Computed values

At the r2SCAN meta-GGA level, SrMgCu2As2 in P-3m1 shows an enthalpy of formation of -0.69 eV/atom.

At the r2SCAN+D3(BJ)-ATM level, Mg3SSe2 in P3m1, #156 shows an enthalpy of formation of -1.54 eV/atom.

According to vdW-DF3-opt2, Ca2F2Na2SeTe in P4mm, #99 has an enthalpy of formation of -2.30 eV/atom.

At the r2SCAN+D3(BJ)+SOC level, Rb2MgThSe4 in P2/m shows an enthalpy of formation of -1.72 eV/atom.

According to DFT (PBEsol), CuGa2Ru in P4/mmm, #123 has an enthalpy of formation of -0.21 eV/atom.

According to r2SCAN meta-GGA, ZrSnPtTe6 in Cm (remark: doubtful: it includes the strain energy of another functional's geometry) has an enthalpy of formation of -0.50 eV/atom.

According to MS2, MoPdZr2 in Fm-3m, #225 has an enthalpy of formation of -0.37 eV/atom.

According to HSE06 hybrid DFT, Al3Bi4Ga3P2 in P3m1, #156 (remark: doubtful: it includes the strain energy of another functional's geometry) has an enthalpy of formation of -0.10 eV/atom.

At the PET-OMat-S (machine-learned potential) level, C4Nb2TiW in Cm, #8 shows an enthalpy of formation of -0.16 eV/atom.

At the PET-OMat-S (machine-learned potential) level, NiSc in Pm-3m, #221 shows an enthalpy of formation of -0.50 eV/atom. Experiment gives NiSc (Pm-3m) a formation enthalpy of -89.3 kJ/mol (give or take 0.024, by direct synthesis calorimetry).

According to WC, Cd5ZnS4Se2 in Pmm2 has an enthalpy of formation of -0.63 eV/atom.

According to r2SCAN meta-GGA, AsLi3 in P6_3/mmc, #194 has an enthalpy of formation of -0.81 eV/atom. Experiment gives AsLi3 (P63/mmc) a formation enthalpy of -340 kJ/mol, or -0.881 eV/atom.